Simulation summary

Compound  Symmetry  System  measured  Theory  Calculated maximum gap around the Fermi energy [eV]  Calculated E_gap (HOMO-LUMO) [eV]
parascandolaite (KMgF3)  -  -  -  r²SCAN  8.340  8.340
rhombohedral titanium tin sulfide TiSn3S8  R-3m  -  -  RPBE+SOC  0.580  0.580
monoclinic ordered W0.25Mo0.75SSe  Cm  substitutional vanadium on the Mo site (site 3 of 3), V doping level: 16.7%  -  LDA  0.609  0.000
Ga2TeSe  P-6m2  neutral Se interstitial, 32-atom cell  GaTe0.5Se0.5 (alloy, monoclinic, C2/m): band gap 1.8 eV (nanostructure, photoluminescence)  HSE06@PBE  0.737  0.737